According to HSE06 hybrid DFT, Li<sub>4</sub>TiS<sub>4</sub> in No. 121 has a crystallographic density D<sub>x</sub> of 1.833 g/cm^3, a ⟨d<sub>NN</sub>⟩ of 2.348 angstrom, an a-axis length of 5.856 angstrom, a unit-cell edge length c of 10.77 angstrom and a mean distance d<sub>avg</sub> of the 4 nearest atoms from the Ti site of 2.239 angstrom. According to DFT (PBEsol), Mo2Co3Ag in P-6m2 has an E<sub>form</sub> of 0.3 eV per atom. At the r2SCAN meta-GGA level, Ca<sub>6</sub>AgAuAl<sub>4</sub> in No. 139 (at the lattice parameters of Ca<sub>6</sub>AgAuIn<sub>4</sub>) (remark: without LO-TO splitting) shows a top zone-centre optical mode of 210 cm⁻¹. According to BEEF-vdW, ordered Hf<sub>0.5</sub>Ti<sub>0.5</sub>SeTe in No. 6 has an atomic volume of 28 Å³/atom. According to r2SCAN meta-GGA, YZrNi4Al2 in P-6m2 has a basal-plane resistivity due to electron-phonon scattering at room temperature of 20.50 uOhm cm, a phonon contribution to the c-axis resistivity at room temperature of 51.63 uOhm cm, a total EPC strength λ of 0.384 and a conduction-electron mean free path at room temperature of 5.016 nm. At the HSE06 hybrid DFT level, YIrCoSi2 in I-4m2 shows an E<sub>form</sub> of -1.0 eV per atom. At the r2SCAN meta-GGA level, VGe<sub>2</sub> in No. 180 (at the lattice parameters of TiGe<sub>2</sub>) (remark: without LO-TO splitting) shows a top zone-centre optical mode of 231 cm⁻¹. At the DFT (PBEsol) level, BaSeBr in No. 71 shows a Debye temperature from elastic constants of 115.5 K. According to HSE06 hybrid DFT, CdB<sub>2</sub>PbO<sub>6</sub> in No. 148 has a calculated direct gap E<sub>g</sub>,dir of 3.544 eV, a harmonic average of the effective mass of holes over crystal directions of 1.442 m_e, a Voigt–Reuss–Hill shear modulus of 53.00 GPa, an E<sub>VRH</sub> of 140.4 GPa, a c<sub>11</sub> of 258.3 GPa and a c<sub>12</sub> of 116.8 GPa. According to optB88-vdW, L12 TiAl<sub>3</sub> in No. 221 has a lowest optical-branch frequency at the BZ center (negative for an imaginary mode) of 244.8 cm⁻¹. Experiment gives ScVO4 (I41/amd) an optical gap of 3.49 eV (77 K, lowest band of the luminescence excitation spectrum). According to HISS, scheelite ScVO<sub>4</sub> has a calculated E<sub>gap</sub> of 4.9 eV. At the SOGGA level, AuCrO<sub>2</sub> in No. 63 shows a highest Gamma-point phonon wavenumber of the calculated cell of 647.2 cm⁻¹ and a highest spin moment of any atom of 2.652 μ_B. At the DFT (PBEsol) level, Sr2Cu2InSi in P4mm shows a lowest optical-branch frequency at the BZ center (negative for an imaginary mode) of 30.43 cm⁻¹, a basal-plane resistivity due to electron-phonon scattering at room temperature of 25.08 uOhm cm, a phonon contribution to the c-axis resistivity at room temperature of 142.4 uOhm cm, a total EPC strength λ of 0.492 and a conduction-electron mean free path at room temperature of 5.651 nm. At the PET-OMAD-S (machine-learned potential) level, TaTi3C2N2 in P3m1 shows a c<sub>44</sub> of 131.1 GPa, a ν<sub>H</sub> of 0.254, a longitudinal wave speed c<sub>L</sub> in a polycrystal of 7.829 km/s, an aggregate shear-wave velocity V<sub>S</sub> of 4.498 km/s and a Debye temperature from elastic constants of 683.5 K. According to HSE06 hybrid DFT, NaKAuP in No. 40 has a calculated E<sub>gap</sub> of 1.3 eV. At the r2SCAN meta-GGA level, BaMg<sub>2</sub>Sb<sub>2</sub>O<sub>8</sub> in No. 148 (at the lattice parameters of BaMg<sub>2</sub>As<sub>2</sub>O<sub>8</sub>) shows a ⟨d<sub>NN</sub>⟩ of 1.965 angstrom and a mean distance d<sub>avg</sub> of the 4 nearest atoms from the Sb site of 1.866 angstrom. At the rVV10+SOC level, AgNi7 in P4/mmm shows a net magnetization of 0.5 μB per atom. At the HSE06 hybrid DFT level, ordered Mg<sub>0.5</sub>Hg<sub>0.5</sub>Te<sub>0.25</sub>Se<sub>0.75</sub> in No. 42 shows a crystallographic density D<sub>x</sub> of 5.747 g/cm^3, a ⟨d<sub>NN</sub>⟩ of 2.633 angstrom, an a-axis length of 8.777 angstrom, a b-axis lattice constant of 8.793 angstrom, a unit-cell edge length c of 12.20 angstrom and an average distance d<sub>avg</sub> from Te to the 4 nearest atoms of 2.786 angstrom. At the SevenNet-l3i5 (machine-learned potential) level, LiLuNiSn in No. 216 shows a lowest optical-branch frequency at the BZ center (negative for an imaginary mode) of 116.9 cm⁻¹. According to DFT (PBEsol), Y2InCu3 in P4mm has a lowest optical-branch frequency at the BZ center (negative for an imaginary mode) of 74.63 cm⁻¹. At the r2SCAN meta-GGA level, K<sub>3</sub>ScCl<sub>6</sub> in No. 148 (+0.8% [0001] uniaxial strain) shows an atomic volume of 31 Å³/atom. At the HSE12s level, Sc<sub>2</sub>ZrN<sub>3</sub> in No. 71 ([010] axis strained by -1.5%, remaining dimensions unchanged) (remark: without LO-TO splitting) shows a top zone-centre optical mode of 575 cm⁻¹. According to DFT (PBEsol), Sr2Zn2In2GaPb3 in C2 (remark: without LO-TO splitting) has a top zone-centre optical mode of 192 cm⁻¹. According to DFT (PBEsol), BeCa<sub>3</sub>O<sub>4</sub> in No. 121 has an atomic volume of 13 Å³/atom. At the r2SCAN meta-GGA level, BaSrPdGa in R3m (at 2 GPa) shows a lowest optical-branch frequency at the BZ center (negative for an imaginary mode) of 52.25 cm⁻¹. According to r2SCAN meta-GGA, Mg<sub>2</sub>AuAg in No. 225 has a density of electronic states g(E) within roughly 0.2 eV on either side of the Fermi level of 0.262 states/eV per atom, an average v<sub>F</sub> of 13.12 10⁵ m/s, an intraband plasma frequency ω<sub>p</sub> (isotropic average) of 8.335 eV and a direction-averaged ρλ of 9.651 10⁻¹⁶ Ω m². According to r2SCAN meta-GGA, MgCd<sub>2</sub>Sn in No. 123 (at the lattice parameters of MgAg<sub>2</sub>Sn) (remark: without LO-TO splitting) has a top zone-centre optical mode of 235 cm⁻¹. According to DFT (PBEsol), YGa2Si2 in P-3m1 has an E<sub>form</sub> of -0.4 eV per atom. In experiments on unstrained ZnTe (F-43m), the band gap is 2.26 eV (298 K). According to r2SCAN meta-GGA, ZnTe in F-43m (-1.6% uniaxial strain along [111]) has a calculated E<sub>gap</sub> of 1.7 eV. According to PET-OMat-S (machine-learned potential), WMoIrAl in No. 47 has an E<sub>form</sub> of -0.3 eV per atom. At the SevenNet-0 (machine-learned potential) level, ordered ZnSe<sub>0.25</sub>Te<sub>0.75</sub> in No. 166 shows a lowest optical-branch frequency at the BZ center (negative for an imaginary mode) of -60.70 cm⁻¹. According to DFT (PBEsol), TiMnSn<sub>2</sub>O<sub>8</sub> in No. 71 has a harmonic average of the effective mass of holes over crystal directions of 2.147 m_e, a Voigt–Reuss–Hill shear modulus of 97.08 GPa, an E<sub>VRH</sub> of 252.6 GPa, a highest spin moment of any atom of 2.536 μ_B, a ν<sub>H</sub> of 0.301 and a longitudinal wave speed c<sub>L</sub> in a polycrystal of 7.596 km/s.